Simulation summary

As measured, unstrained ScAlO3 (Pnma) has a volume of 9.30 Å³/atom (293 K, diffraction). According to rigid-ion Morse (force field), monoclinic ScAlO3 (scandium aluminate) (C2/m, no. 12) (under biaxial strain of -2.25% in the (001) plane) has a volume of 10.1 Å³/atom.